| Compound | Symmetry | Case | Functional | Remark | Highest phonon wavenumber at q = 0 (without LO–TO splitting) [cm⁻¹] | lab value |
|---|---|---|---|---|---|---|
| tetragonal AgSr2LiO4 | P4/mmm | -3% strain applied along the [001] axis | GGA-PBEsol | without LO-TO splitting | 573 | - |
| tetragonal PdPt6Ti | P4/mmm | - | r²SCAN | without LO-TO splitting | 197 | - |
| tetragonal CuYOSe | P4/nmm | - | DFT-LDA | without LO-TO splitting | 542 | - |
| B2 TiAl | Pm-3m | - | SevenNet-l3i5 (machine-learned potential) | without LO-TO splitting | 347 | - |
| rhombohedral NbZrPb2O6 | R3m | - | r²SCAN | without LO-TO splitting | 752 | - |
| rhombohedral Pt3ZnY2 | R-3m | - | GGA-PBEsol | without LO-TO splitting | 256 | - |
| tetragonal Al2BaS4 | I422 | - | SG4 | without LO-TO splitting | 506 | - |
| delafossite InAgO2 | - | uniaxial strain ∥ [11-20]: +2%, transverse dimensions constant | GGA-PBEsol | without LO-TO splitting | 588 | unstrained InAgO2 (3-layer polytype, R-3m): highest zone-centre phonon = 614 cm⁻¹ (powder, Raman) |
| ZrPdAg2 | I4/mmm | - | r²SCAN | without LO-TO splitting | 193 | - |
| Ca2InPN4 | Pmn21 | - | GGA-PBEsol | without LO-TO splitting | 918 | - |
| rhombohedral SnPb3STe3 | R3m | +1% strain applied along the [0001] axis | HSE | without LO-TO splitting | 185 | - |
| Mo7Ir | Pm-3 | - | GGA-PBEsol | without LO-TO splitting | 283 | - |
| tetragonal CuMoCo | P4/nmm | - | r²SCAN | without LO-TO splitting | 265 | - |
| hexagonal AlCuS2 | P63/mmc | - | r2SCAN+D3(BJ)-ATM | without LO-TO splitting | 510 | AlCuS2 (I-42d): highest zone-centre phonon = 446 cm⁻¹ (single crystal, 300 K, Raman scattering) |
| orthorhombic AlGa2InAs4 | Pmm2 | (100)-plane biaxial strain: +1.6% | GGA-PBEsol | without LO-TO splitting | 357 | - |
| tetragonal NiMoTa2 | P4/mmm | - | vdW-DF3-opt1 | without LO-TO splitting | 244 | - |
| MgSiO3 post-perovskite | - | +2% strain applied along the [010] axis | r²SCAN | without LO-TO splitting | 830 | unstrained MgSiO3 (R-3): highest zone-centre phonon = 802 cm⁻¹ (powder, 293 K, Raman spectroscopy) |
| LaAs2O4Br | P4/mmm | - | DFT-LDA | without LO-TO splitting | 537 | - |
| orthorhombic In2Rh | Cmc21 | -3% strain applied along the [001] axis | GGA-PBEsol | without LO-TO splitting | 234 | - |
| wurtz-stannite GaCd2AgS4 | - | - | MACE-MPA-0 (machine-learned potential) | without LO-TO splitting | 316 | - |
| HgZn4Se2Te3 | R3m | - | r²SCAN | without LO-TO splitting | 218 | - |
| rhombohedral AlInTe3 | R32 | - | GGA-PBEsol | without LO-TO splitting | 254 | - |
| monoclinic V2CaO6 | C2/m | (001)-plane biaxial strain: -1.5% | r²SCAN | without LO-TO splitting | 1003 | unstrained V2CaO6 (C2/m): highest zone-centre phonon = 958 cm⁻¹ (powder, Raman spectroscopy) |
| tetragonal ZnCN2 | I-4m2 | - | DFT-LDA | without LO-TO splitting | 2121 | - |
| rhombohedral Zn3CdBe3Se7 | R3m | - | r²SCAN | without LO-TO splitting | 552 | - |
| TiO | P-62m | -0.8% biaxial strain in the (10-10) plane | r²SCAN | without LO-TO splitting | 596 | - |
| tetragonal TaRb2SBr5 | I4mm | - | r²SCAN | without LO-TO splitting | 476 | - |
| tetragonal CuNiZrSi2 | I-4m2 | +1.2% strain applied along the [100] axis | r²SCAN | without LO-TO splitting | 505 | - |
| trigonal GePb2 | P3m1 | - | GGA-PBEsol | without LO-TO splitting | 188 | - |
| rhombohedral In8P7As | R3m | - | r²SCAN | without LO-TO splitting | 336 | - |
| orthorhombic Sr3AsBi | Pmmn | - | SevenNet-0 (machine-learned potential) | without LO-TO splitting | 134 | - |
| triclinic Sc2TeSe3 | P1 | - | r²SCAN | without LO-TO splitting | 282 | - |